At the HSE06 hybrid DFT level, magnesite (MgCO3) [R-3c] shows an electronic dielectric constant of 2.61.
At the HSEsol level, rhombohedral Al1 O3 Pr1 [R-3c] shows an electronic dielectric constant of 4.14.
At the PBE0 level, Bi2O2Se [I4/mmm] shows an electronic dielectric constant of 10.1. Measurements on it find an electronic permittivity of 13.3 (single crystal, in the basal plane, infrared reflectivity fit).
At the B3LYP level, cubic BaSnO3 [Pm-3m] shows an electronic dielectric constant of 4.18. As measured, it has an electronic permittivity of 3.3 (single crystal, 298 K, flux-grown).
At the DFT-LDA level, monoclinic NdPO4 shows an electronic dielectric constant of 3.59.
According to HSE06+D3, B1 KI has an electronic dielectric constant of 2.82. Experiment gives KI (Fm-3m) an electronic permittivity of 2.62.
According to r2SCAN with independent particles and r2SCAN's gap, LiIO3 [P63] (on the r2SCAN structure) has an electronic dielectric constant of 3.99. As measured, it has an electronic permittivity of 3.06 (along c, measured optical dielectric tensor).
At the PBE+D3 level, wolframite-type MnMoO4 [P2/c] (remark: D3 may have made this false) shows an electronic dielectric constant of 14.0.
According to DFT (PBEsol), ZnTe [F-43m] (on the r2SCAN+rVV10 structure) (remark: on the structure from r²SCAN+rVV10) has an electronic dielectric constant of 9.10. In the lab, it shows an electronic permittivity of 7.28 (300 K).
At the RPBE level, BaGa2Ge2O8 [P21/c] shows an electronic dielectric constant of 3.02.
At the PBE0 level, Na2SO4-V shows an electronic dielectric constant of 2.12.
At the r2SCAN with spin-orbit coupling level, InI [Cmcm] (on the r2SCAN+rVV10 structure) (remark: by independent particles and with the shift to HSE06's gap) shows an electronic dielectric constant of 9.08. In the lab, InI (Cmcm) shows an electronic permittivity of 7.7.
According to RPBE, BaHo2CuO5 [Pnma] has an electronic dielectric constant of 6.17.
At the HSE06+D3 level, hexagonal perovskite Ba5Ta4O15 shows an electronic dielectric constant of 4.23.
According to r2SCAN0, tetragonal Ba2 Nb1 O6 Tb1 [I4/m] has an electronic dielectric constant of 4.03.
At the r2SCAN with independent particles and HSE06's gap level, chalcopyrite ZnSiP2 [I-42d] (on the r2SCAN structure) shows an electronic dielectric constant of 9.05. In experiments on it, the electronic permittivity is 9.68 (along c, 300 K, infrared reflectivity).
According to B3LYP, zincospiroffite (Zn2Te3O8) (remark: it relaxed far from the starting structure) has an electronic dielectric constant of 3.48.
According to RPBE, M-fergusonite SmNbO4 has an electronic dielectric constant of 4.55.
At the B3LYP level, rynersonite (CaTa2O6) shows an electronic dielectric constant of 4.27.
At the DFT-LDA level, ceria (CeO2) [Fm-3m] shows an electronic dielectric constant of 7.72. When it is measured, the electronic permittivity is 5.31 (fluorite).
At the B3LYP level, wurtzite ZnO [P63mc] shows an electronic dielectric constant of 3.78. Experimentally, it has an electronic permittivity of 3.72.
According to revPBE+D3, columbite CoNb2O6 (remark: D3 may have made this false) has an electronic dielectric constant of 7.49.
At the PBE+D3 level, YVO4 [I41/amd] shows an electronic dielectric constant of 4.24.
At the r2SCAN with independent particles and G0W0's gap level, bromellite (BeO) (r²SCAN-relaxed geometry) shows an electronic dielectric constant of 2.65. Experimentally, BeO (P63mc) has an electronic permittivity of 3 (alpha, 300 K, approximate).
According to PBE+D3, monoclinic Ca1 O5 Te2 [P21/c] has an electronic dielectric constant of 3.93.
At the PBE+D3 level, YInO3 [P63cm] shows an electronic dielectric constant of 4.44.
According to r2SCANh, monoclinic La1 O4 P1 [P21/c] has an electronic dielectric constant of 3.21.
At the HSE06+D3 level, CsCl-type TlCl (remark: D3 may have made this false) shows an electronic dielectric constant of 4.96. In experiments on it, the electronic permittivity is 5.1 (CsCl type, infrared reflectivity oscillator fit).
At the PBE0 level, orthorhombic Bi1 O4 Ta1 [Pnna] shows an electronic dielectric constant of 4.92.
At the HSE06+D3 level, KTaO3 [Pm-3m] shows an electronic dielectric constant of 4.51. Experiment gives KTaO3 (Pm-3m) an electronic permittivity of 4.3 (single crystal, infrared reflectivity).
At the revPBE level, BaNiF4 [Cmc21] shows an electronic dielectric constant of 2.86.
According to HSE06 hybrid DFT, orthorhombic LiCuVO4 has an electronic dielectric constant of 4.12.